First-principles data

revPBE predicts that MgCdSSe (P3m1) has a calculated energy band gap of 1.42 eV.
rev-vdW-DF2 gives plumbous bromide (P6$_3$mc) a cell volume per atom of 35.6 Å3/atom. In experiments on PbBr2 (Pnma), the volume is 30.32 Å³/atom (diffraction).
DFT-PBE gives Fe3Co3Zn2C2 (P4mm) a magnetization M of 0.52 μB per atom.
DFT (r2SCAN) predicts that α-bismuth iron oxide (at 2 GPa) has a magnetization M of 0.00 μB per atom. Measurements on BiFeO3 (perovskite) find a saturation moment per atom of 0.01 μB (in a saturating field, 5 K, weak ferromagnetism of canted antiferromagnet, epitaxial film, SQUID magnetometry).
DFT-PBE predicts that Ag5In3Bi4 (Pmm2) (on the lattice of Ag5In3Sb4) has a calculated energy band gap of 0.00 eV.
DFT-PBE gives InBN2 (P3m1) a hole conductivity effective mass (directional harmonic mean) of 0.392 m₀.
DFT-PBEsol predicts that CdAg (Fd$\bar{3}$m) has a density of states N(E) averaged over approximately E$_F$ ± 0.2 eV of 0.251 states/eV per atom and an average Fermi velocity of 14.84 10⁵ m/s.
MACE-MPA-0+D3(BJ) (machine-learned potential) gives HfZrTi2O8 (Pmm2) (+2.4% uniaxial strain along [001]) an E$_{strained}$ − E$_{unstrained}$ of 2.819 meV atom⁻¹ and a uniaxial normal stress (compression negative) of 2.932 GPa.
SCAN predicts that δ-titanium(II) hydride (Fm$\bar{3}$m) (+1.2% uniaxial strain along [111]) has a density of states N(E) averaged over approximately E$_F$ ± 0.2 eV of 0.506 states/eV per atom, an average Fermi velocity of 1.948 10⁵ m/s, an E$_{strained}$ − E$_{unstrained}$ of -0.638 meV atom⁻¹ and a uniaxial normal stress (compression negative) of -1.280 GPa.
DFT-PBEsol gives L12 Pt3Sn (Pm-3m) a density of states N(E) averaged over approximately E$_F$ ± 0.2 eV of 0.295 states/eV per atom and an average Fermi velocity of 3.117 10⁵ m/s.
hybrid DFT (HSE06) predicts that Nb$_2$FeLiO$_6$ (Pmm2) (at 8 GPa) has a magnetization M of 0.31 μB per atom.
DFT (LDA) gives InScN$_2$ (R$\bar{3}$m) a hole conductivity effective mass (directional harmonic mean) of 0.395 m₀.
DFT-PBEsol predicts that germanium(IV) oxide (C2) has a calculated energy band gap of 3.48 eV. Experiment gives GeO2 (rutile, P42/mnm) an optical gap of 5.35 eV (direct-allowed transition).
DFT (r2SCAN) gives Sn$_4$Pd (Ccce) an E$_{form}$ of -0.15 eV/atom. Experiment gives it a formation enthalpy of -135 kJ/mol.
MACE-MPA-0 (machine-learned potential) gives Fe3CoNi8 (Pmmm) a G$_{Hill}$ of 101.9 GPa and a Young's modulus (Voigt–Reuss–Hill average) of 262.5 GPa.
DFT (LDA) predicts that AuHf (Pm$\bar{3}$m) has a density of states N(E) averaged over approximately E$_F$ ± 0.2 eV of 1.195 states/eV per atom and an average Fermi velocity of 4.009 10⁵ m/s.
revTPSS predicts that Hf$_2$SrCaO$_6$ (P4/mmm) has a calculated E$_g$ (direct) of 4.138 eV.
PBE+D3 gives rhombohedral diindium trioxide (-2.4% biaxial strain in the (0001) plane, other dimensions held) (remark: doubtful) a hole conductivity effective mass (directional harmonic mean) of 1.282 m₀.
RPBE predicts that HfTiO4 (Pnc2) (-1.2% biaxial strain in the (001) plane) has a cell volume per atom of 11.7 Å3/atom.
PW91 gives VHfN$_2$ (P$\bar{3}$m1) a magnetization M of 0.29 μB per atom.
DFT-PBEsol predicts that cubic strontium titanium trioxide (-1.2% uniaxial strain along [110]) (remark: without LO-TO splitting) has a maximum zone-center phonon frequency (no LO-TO splitting) of 551 cm-1. As measured, unstrained SrTiO3 (cubic perovskite, Pm-3m) has a highest zone-centre phonon of 544 cm⁻¹ (single crystal, 300 K, infrared ellipsometry).
PBE+D3(BJ) gives Ca4GeBr4 (P-43m) an E$_{form}$ of -1.44 eV/atom.
PET-OMat-S (machine-learned potential) predicts that monoclinic Nb$_6$C$_5$ (+4.5% biaxial strain in the (010) plane) has a cell volume per atom of 13.2 Å3/atom. As measured, unstrained Nb6C5 (C2/m) has a volume of 12.00 Å³/atom (diffraction).
GW (G0W0@PBE) predicts that VTaO$_5$ (Pm) (at 5 GPa) has a calculated energy band gap of 1.92 eV.